Simulation summary

Formula	Space group	Case	Functional	Remark	Result	experimental value
Zn2SiO4	Pbca	interstitial Cu	a hydrogen-like model (on r2SCAN's band mass)	a hydrogen-like estimate	defect's donor level, below the conduction-band bottom 0.08 eV	-
monoclinic Dy₂PtSn intermetallic	P2₁/m, No. 11	-	r2SCAN+rVV10	4f moments left out	net moment 0.00 μB/atom	-
hexagonal Ti₅ZnGa₃ intermetallic	P6₃/mcm, No. 193	-	r2SCAN meta-GGA	-	energy of formation -0.46 eV/atom	-
half-Heusler PdMgSb	-	-	r2SCAN meta-GGA	-	volume 20.8 Å³/atom	-
orthorhombic Fe₁₃Ni₃ intermetallic	Amm2, No. 38	-	r2SCAN meta-GGA	-	net moment 2.40 μB/atom	-
NiTi4V7O28	R3	-	HSEsol	the magnetic order is undecided	largest atomic moment 2.03 μB; magnetisation 0.09 T; lead of parallel spins over the best other order 0.0 meV per magnetic atom	-
VPt	P4/mmm	(201) surface	r2SCAN meta-GGA	-	surface energy 2.54 J/m2	-
monoclinic BaCaI₄ (barium calcium iodide)	P2/c, No. 13	-	r2SCAN+rVV10	-	bulk modulus 21 GPa	-
tetragonal LiLa₂₀Ag₃S₃₂ (lithium lanthanum silver sulfide)	I4̄, No. 82	(100) surface	r2SCAN meta-GGA	-	surface energy 0.59 J/m2	-
cubic Fe₆₄Si₆₃As	Pm3̄m, No. 221	-	r2SCAN meta-GGA	-	net moment 0.00 μB/atom	-
monoclinic Bi₃Ta₁₂O₃₆As	Cm, No. 8	(010) surface	r2SCAN meta-GGA	-	surface energy 1.02 J/m2	-
orthorhombic MgZn₂S₃ (magnesium zinc sulfide)	Cmc2₁, No. 36	-	G0W0 with spin-orbit coupling	-	computed band gap 4.33 eV	-
tetragonal Sn₄Ga₇InMg₄N₁₆	I4̄, No. 82	-	r2SCANh	-	volume 12.7 Å³/atom	-
orthorhombic Bi₂Te₂S	Pnma, No. 62	(100) surface	r2SCAN+rVV10	-	semilocal electron affinity 4.35 eV; semilocal ionisation energy 5.11 eV	-
Ag2InAlTe4	I-4	-	r2SCAN+rVV10	-	net moment 0.00 μB/atom	-
monoclinic mercuric tungstate (HgWO₄)	C2/c, No. 15	-	r2SCAN meta-GGA	-	depth of the self-trapped hole's level 0.66 eV; hole self-trapping energy 0.07 eV; depth of the level of a hole self-trapped on O 0.66 eV	-
cubic LaCu₃Cr₄O₁₂ (lanthanum copper chromium oxide)	Im3̄, No. 204	-	r2SCAN+U	-	largest atomic moment 2.22 μB; magnetisation 0.00 T; lead of parallel spins over the best other order -96 meV per magnetic atom	ordered moment = 1.6 μB (for Cr, 5 K, neutron powder diffraction)
monoclinic CoTi₂S₄ (cobalt titanium sulfide)	C2/m, No. 12	-	r2SCAN meta-GGA	-	largest atomic moment 1.76 μB; magnetisation 0.00 T; size of the spin polarisation at Fermi level 0.00 %; lead of parallel spins over the best other order -26.3 meV per magnetic atom	-
SrMg8Al4	I4/mmm	(101) surface	r2SCAN meta-GGA	-	surface energy 0.77 J/m2	-
hexagonal InAlSe₃ (indium aluminum selenide)	P6₁, No. 169	-	the study of doping limits (r2SCAN, against HSE06's band edges)	-	n-type doping limit below the conduction-band bottom 0.08 eV; p-type doping limit above the valence-band top 0.52 eV; lower doping limit 0.08 eV	-
monoclinic CuGeSiP₃	Cm, No. 8	(010) surface	RPBE	on (010), C next to P, O to Si	barrier to splitting gaseous CO2 in RPBE 0.762 eV; energy of CO2's fragments side by side in RPBE 0.75 eV; transition-state energy for splitting CO2 in RPBE 0.76 eV	-
orthorhombic Fe₂TbGeN	Cmcm, No. 63	-	r2SCAN meta-GGA	4f moments left out	largest atomic moment 2.38 μB; magnetisation 0.00 T; size of the spin polarisation at Fermi level 0.00 %; lead of parallel spins over the best other order -130 meV per magnetic atom	-
CuAu-type PtNi	-	-	r2SCAN meta-GGA	-	energy of formation -0.13 eV/atom	Pt0.5Ni0.5 (alloy, Fm-3m): formation enthalpy = -0.09601 eV/atom (298 K, solid solution, from solid Pt and Ni)
triclinic Al₁₅Sn₈WO₃₂ (aluminum tin tungsten oxide)	P1, No. 1	-	r2SCAN meta-GGA	the magnetic order is undecided	largest atomic moment 0.33 μB; magnetisation 0.01 T; lead of parallel spins over the best other order 0.0 meV per magnetic atom	-